Simulation summary

Q: What does SevenNet-0 (machine-learned potential) give for K3Cu3As2 in R-3m (-1.5% biaxial strain in the (0001) plane)?
A: The total energy per atom referenced to zero strain is 1.248 meV atom⁻¹ and the half-trace of the in-plane stress tensor (compression negative) is -0.538 GPa.

Task: estimate the RPBE result for ordered NiGe₀.₅Si₀.₅ in P2₁/m, No. 11 (at 8 GPa).
Answer: density of states at the Fermi energy 0.246 states/eV per atom

Task: estimate the PBE result for InGaAlN3 in Cm.
Answer: atomic volume 12.7 Å3/atom

Task: estimate the WC result for cesium hexachlorobismuthate(III) in Fm3̄m, No. 225.
Answer: calculated minimum direct band gap 3.879 eV

Task: estimate the PBE result for Cd3ZnS3Se in P3m1.
Answer: E_f -0.63 eV atom⁻¹

Q: What does PBEsol give for ZnSe in P63mc (on the lattice of ZnS)?
A: The polycrystalline shear modulus in the Voigt-Reuss-Hill approximation is 21.33 GPa, the isotropic Young's modulus in the Voigt–Reuss–Hill (VRH) scheme is 60.50 GPa, the elastic constant C11 is 150.8 GPa, the elastic constant C12 is 116.4 GPa and the elastic constant C13 is 97.51 GPa.
Experimentally, unstrained ZnSe (F-43m) has a shear modulus of 28.5 GPa (polycrystal). Experimentally, unstrained ZnSe (cubic, F-43m) has a Young's modulus of 67.2 GPa.

Task: estimate the PBE+D3(BJ) result for CrVS₄ in P2/m, No. 10 (under biaxial strain of -2% in the (001) plane).
Answer: net spin moment 0.25 μ_B/atom

Task: estimate the LDA result for ScHO₂ in Cmc2₁, No. 36 (at 2 GPa) (remark: doubtful).
Answer: directionally averaged hole effective mass (harmonic mean) 1.087 m0

Task: estimate the AM05 result for defect chalcopyrite zinc indium telluride.
Answer: calculated minimum direct band gap 0.939 eV
When ZnIn2Te4 (I-4) is measured, the smallest direct gap is 1.87 eV (reflectivity).

Task: estimate the GW (G0W0 from PBE) result for PbMgSSe in R3m.
Answer: calculated minimum direct band gap 2.878 eV

Q: What does PBE give for beta-yttrium disilicate in C2/m, No. 12 (uniaxially strained by -0.8% along [001])?
A: The distance from oxygen to the furthest atom in its first coordination sphere is 1.648 Å and the average transverse strain is 0.266 %.

Task: estimate the r2SCAN result for ordered Ge₀.₅Si₀.₅C in P3m1, No. 156.
Answer: directionally averaged hole effective mass (harmonic mean) 0.536 m0

Q: What does r2SCAN give for a 2D form of platinum dioxide?
A: The directionally averaged hole effective mass (harmonic mean) is 2.798 m0 and the mean 2D Young's modulus is 141.3 N/m.

Task: estimate the MACE-MPA-0 (machine-learned potential) result for Ti3CN2 in P-3m1.
Answer: frequency of the lowest Γ-point optical mode (negative values denote imaginary frequencies) 151.8 cm^-1

Task: estimate the PBEsol result for gallium arsenide in R3̄m, No. 166 (keeping the GaP lattice).
Answer: ⟨d_NN⟩ 2.351 Å and ⟨d⟩ from the As site to its 4 NNs 2.361 Å

Task: estimate the PBE result for theta-alumina (under biaxial strain of -2% in the (001) plane).
Answer: atomic volume 9.4 Å3/atom
Experimentally, unstrained Al2O3 (C2/m) has a volume of 9.37 Å³/atom (diffraction).